* L12 VCo3, +1% isotropic strain within the (111) plane: PBEsol cell volume per atom 10.7 Å^3/atom; vs experiment: unstrained VCo3 (P6/mmm): volume 11.21 Å³/atom (diffraction)